DFT results

CaY2GeO6 (R-3) by DFT-HSE06 -> calculated band gap 6.11 eV
beta-KrF2 (P42/mnm), at 1 GPa by r2SCAN+rVV10 -> lattice constant a 4.418 Å, lattice constant c 5.611 Å, density 3.693 g/cm³, mean distance to the nearest neighbour 1.896 Å, shortest distance from Kr to its first shell of neighbours 1.896 Å, longest distance from Kr to its first shell of neighbours 1.896 Å [experimental value: KrF2 (P42/mnm) at ambient pressure: a = 4.585, c = 5.827 Å (193 K); KrF2 (tetragonal) at ambient pressure: density = 3.24 g/cm³ (298 K)]
Y3PtZn3Si2 (P-62m) by PET-OMat-S (machine-learned potential) -> shear modulus (Hill average) 53.44 GPa, Young's modulus (Hill average) 133.5 GPa, elastic constant C11 143.6 GPa, elastic constant C12 38.16 GPa, elastic constant C13 72.51 GPa, elastic constant C33 153.9 GPa
α-MoB, [110], [001] shear strain component = +0.75% by DFT-r2SCAN -> mean distance to the nearest neighbour 2.085 Å, shortest distance from B to its first shell of neighbours 1.862 Å, longest distance from B to its first shell of neighbours 1.874 Å
SiSe2 (P-3m1) by HSE06+D3 -> volume 21.6 Å³ per atom [experimental value: SiSe2 (Ibam): volume = 28.25 Å³/atom (diffraction)]
Pb3Si4Ge7 (R3m) by DFT-r2SCAN -> volume 25.5 Å³ per atom
CoAuCu (P3m1), +3% (11-20) biaxial strain, out-of-plane dimension fixed by r2SCAN+rVV10 -> density of states within about 0.2 eV of the Fermi level 0.675 states/eV per atom, mean Fermi velocity 4.333 10⁵ m/s, spin polarisation near the Fermi level -59.68 %, largest spin moment on one atom 2.097 μB, energy relative to the unstrained cell 25.43 meV/atom, mean in-plane stress, positive in tension 9.267 GPa
RbKAuBi (Ama2) by DFT-HSE06 -> transverse speed of sound in a polycrystal 1.053 km/s, elastic Debye temperature 104.0 K
BaGeAs2O8 (C2/m), (001) plane strained biaxially by -1% by DFT-PBEsol (remark: without LO-TO splitting) -> top optical phonon 902 cm⁻¹
Zn3Cd3Se2Te4 (P3m1) by AM05+U (remark: doubtful: the gap is so narrow that the bands may be crossed or inverted) -> calculated smallest direct gap 0.083 eV
GaAl4N2Sb3 (I-4m2) by DFT-PBEsol -> lowest optical phonon at the zone centre (negative if imaginary) 29.90 cm⁻¹
Ga2TeSe (R3m), +1.5% biaxial strain in the (0001) plane by DFT (LDA) -> energy relative to the unstrained cell 3.358 meV/atom, mean in-plane stress, positive in tension 1.389 GPa
SrAgZnGe2 (I-4m2) by r2SCAN+SOC -> density of states within about 0.2 eV of the Fermi level 0.210 states/eV per atom
SiS2 (Pna21) by r2SCAN+D4 -> energy relative to the I-42d structure 26.30 meV/atom
PtNi2Al (I-4m2) by DFT-PBEsol -> volume 12.3 Å³ per atom
Ba2AuO2F (R-3m), lattice fixed to that of Ba2AgO2F by TASK -> calculated smallest direct gap 3.728 eV